GGA-PBEsol run on AlBAs2 (space group P-4m2), biaxial ε∥ = -1.5%, (001) plane finished: calculated band gap = 0.34 eV
GGA-PBEsol run on ordered Ge0.25Si0.75 (space group Cmcm) finished: calculated band gap = 0.36 eV
DSH run on K2AgSbO4 (space group I-4), lattice fixed to that of K2NaSbO4 finished: calculated band gap = 4.31 eV
HSE12 run on YMnRuGe2 (space group F222) finished: calculated band gap = 0.00 eV
PBE0 run on ordered InP0.4As0.6 (space group I-4m2) finished: calculated band gap = 1.12 eV [expt.: InP0.4As0.6 (alloy, F-43m): band gap = 0.79 eV (film, 77 K, photoluminescence)]
HSE run on Mg2Y2Au2AgZn (space group P-4m2), on the lattice of Mg2Sc2Au2AgZn finished: calculated band gap = 0.00 eV
B3LYP run on ordered Mg0.2Cd0.4Hg0.4Te (space group R3m), biaxial ε∥ = -1%, (0001) plane (remark: doubtful: the k-mesh, or the interpolation on it, may be too coarse) finished: calculated band gap = 1.17 eV
HSE run on Lu2HfN3 (space group P-3m1) finished: calculated band gap = 0.00 eV